DFT results

Formula, Symmetry, System, lab value, Method, Remark, Magnetic moment [μB per atom]
SrTiF₅ (strontium titanium fluoride), C2/c, under 6 GPa, -, AM05, -, 0.1
Fe₂Si (iron silicide), P3̄m1, +0.5% biaxial strain parallel to (0001), -, PBEsol+SOC, -, 0.7
inverse Heusler Fe₂NiGa, -, same cell size and shape as Fe₂NiSi, "unstrained Fe2NiGa (inverse Heusler, Hg2CuTi type, F-43m): saturation moment per atom 1.222 μB (SQUID magnetometry)", r2SCAN-L, -, 1.2
SnVS4, R3m, on the lattice of SnMoS4, -, rVV10, -, 0.2
Y₂LuCrO (yttrium lutetium chromium oxide), P4/mmm, under 15 GPa, -, PBEsol+SOC, -, 0.6
Ta-Fe-Au-Al compound TaFeAuAl, F4̄3m, -, -, HSE06, not the ground state, 0.4
RbFeSe₂ (rubidium iron selenide), C2/c, -0.8% biaxial strain parallel to (010), -, r2SCAN+rVV10, -, 0.0
gamma′-TiCo₃, -, +0.75% biaxial strain parallel to (001), -, PBEsol, -, 0.6